DFT results

compound, symmetry, system, theory, remark, result, expt.
triclinic Fe4Mo7N12, P1, -, r²SCAN, the magnetic order is undecided, magnetic moment 0.43 μB per atom, -
SrZrSiO5, C2/c, -, r2SCAN+rVV10, -, bulk modulus 121 GPa, -
hexagonal U3Pt2AuGa3, P-62m, -, r²SCAN, -, calculated band gap 0.00 eV, -
Li2LuYO4, P21/m, -, "PBEsol, quasi-harmonic to first order", -, mean linear thermal expansion at 300 K by PBEsol 10.0 10⁻⁶/K; mean linear thermal expansion from 300 to 1000 K by PBEsol 11.8 10⁻⁶/K; mean Grüneisen parameter at 300 K by PBEsol 1.36; thermal pressure coefficient at 300 K by PBEsol 3.73 MPa/K, -
tetragonal BaMgGe, P4/nmm, -, r2SCAN+rVV10, -, density 4.58 g/cm³; energy above competing phases -102 meV/atom; cohesive energy 3.36 eV/atom; states at Fermi level 0.08 per eV per atom, "density 4.54 g/cm³ (anti-PbFCl type, directly measured density)"
monoclinic CoFeCl5, C2/m, -, r2SCAN+U, -, volume 23.6 Å³ per atom, -
cubic CaNi3Mn4O12, Im-3, -, "a Pourbaix diagram (r2SCAN, with tabulated energies of ions and oxides)", -, "largest share of its atoms other than O and H that dissolve or leave as gas at pH 14 from 0.6 to 1.5 V 62 %; volume of the solids with oxygen that it turns into where it is least stable at pH 14 from 0.6 to 1.5 V, over its own 0.5; largest driving force to decompose in water at pH 14 from 0.6 to 1.5 V 0.22 eV per atom", -
hexagonal Sc2TaVC4, P63/mmc, -, r²SCAN, -, calculated band gap 0.00 eV, -
Li4CdWN4, I-42m, -, r2SCAN+rVV10, -, formation energy -0.60 eV per atom, -
monoclinic Cs3KSiS4, P21, nonmagnetic calculation, GGA-PBE, -, density 2.95 g/cm³; cohesive energy 3.37 eV/atom, -
Ca2MnVO6, P21/m, -, "a learned potential, on a structure that the potential relaxed and DFT didn't", -, "volume by a learned potential, on a structure that it relaxed and DFT didn't 14.31 Å³ per atom; formation energy by a learned potential, on a structure that it relaxed and DFT didn't -2.722 eV per atom; energy above rivals by a learned potential, on a structure that it relaxed and DFT didn't 111 meV per atom", -
tetragonal HfZrNb2Ge, I4/mmm, -, r²SCAN, -, volume 19.1 Å³ per atom, -
cubic Ca2OsH6, Fm-3m, -, GGA-PBE, -, density 4.83 g/cm³; energy above competing phases -221 meV/atom; cohesive energy 3.47 eV/atom, -
PbEu2I6, R-3m, -, r2SCAN+rVV10, -, volume 43.1 Å³ per atom, -
KY2FeS5, P3m1, -, r²SCAN, -, formation energy -1.73 eV per atom, -
orthorhombic Na3NbO4 (trisodium niobate), Fmm2, -, r²SCAN, -, calculated band gap 4.49 eV, -